First-principles data

Task: estimate the PET-MAD-S 1.6 (machine-learned potential) result for Ba2Bi2O2Se3 (C2/m).
Answer: cell volume per atom 26.9 Å^3/atom
In experiments on Ba2Bi2O2Se3 (P21/c), the volume is 26.45 Å³/atom (295 K, diffraction).

Q: What does MACE-MPA-0 (machine-learned potential) give for the cadmium tin oxide CdSnO3 (Pnma)?
A: The cell volume per atom is 12.5 Å^3/atom.

Q: What does SCAN give for rock-salt VC (under biaxial strain of +2% in the (001) plane, other dimensions fixed)?
A: The calculated electronic band gap is 0.00 eV.
Experimentally, unstrained VC (NaCl type, Fm-3m) has a band gap of 0 eV (a metal, no gap).

Q: What does GGA-PBE give for LiRhIn2 intermetallic (Fm-3m)?
A: The cell volume per atom is 17.4 Å^3/atom.

Task: estimate the PBE+D3(BJ) result for W3MoS3Se5 (Cm) (+1.6% biaxial strain in the (100) plane).
Answer: cell volume per atom 19.4 Å^3/atom

Task: estimate the GGA-PBE result for Ru (Fm-3m).
Answer: cell volume per atom 13.8 Å^3/atom
Experimentally, Ru (P63/mmc) has a volume of 13.57 Å³/atom (diffraction).

Task: estimate the CHGNet 0.3.0 (machine-learned potential) result for TlGeI3 (R3m) (+0.8% [0001] uniaxial strain).
Answer: cell volume per atom 57.0 Å^3/atom

Task: estimate the r2SCAN meta-GGA result for a sheet of Zr3Cl4F2 (+1.5% uniaxial strain in its plane, at right angles to a shortest lattice vector).
Answer: electron affinity χ 2.87 eV

Q: What does HSE06@PBE give for Hf2SnSiO8 (I-4m2) ((100) plane strained biaxially by -2%)?
A: The calculated electronic band gap is 5.33 eV.

Q: What does GGA-PBEsol give for ordered CuBr0.5I0.5 (R3m)?
A: The orientationally averaged effective hole mass (harmonic average) is 0.369 m₀.

Q: What does r2SCAN meta-GGA give for Hg2ZnTe3 (Imm2)?
A: The cell volume per atom is 33.0 Å^3/atom.

Task: estimate the SevenNet-l3i5 (machine-learned potential) result for TiIrO3 (R3c).
Answer: cell volume per atom 10.8 Å^3/atom

Q: What does r2SCAN meta-GGA give for cubic CoPb2TeO6 (remark: not the ground state)?
A: The E_form is -1.24 eV/atom.

Q: What does GGA-PBEsol give for AgCrHfS4 (P2/m)?
A: The net magnetization is 0.43 μB per atom.

Q: What does WC give for the scandium sulfide ScS (Fm-3m) (same cell size and shape as LaS)?
A: The electronic density of states near the Fermi level (within about 0.2 eV) is 0.947 states/eV per atom, the Fermi-surface average of v_F is 4.478 10⁵ m/s, the VRH shear modulus G is 10.02 GPa, the E_Hill is 20.87 GPa, the C11 is 13.27 GPa and the C12 is 4.75 GPa.

Q: What does GGA-PBE give for CdSeO3 (Pnma) ((010) plane strained biaxially by +1.6%)?
A: The cell volume per atom is 14.8 Å^3/atom.
When unstrained CdSeO3 (Pnma) is measured, the volume is 13.43 Å³/atom (298 K, diffraction).